formula; symmetry; system; functional; volume [Å³ per atom]; expt.
LaNiO₄; #2; -2% uniaxial strain along [001]; HSE; 12.8; -
Ca2CuO3; Immm; -1% biaxial strain in the (100) plane; CHGNet 0.3.0 (machine-learned potential); 12.6; unstrained Ca2CuO3 (Immm): volume = 12.56 Å³/atom (diffraction)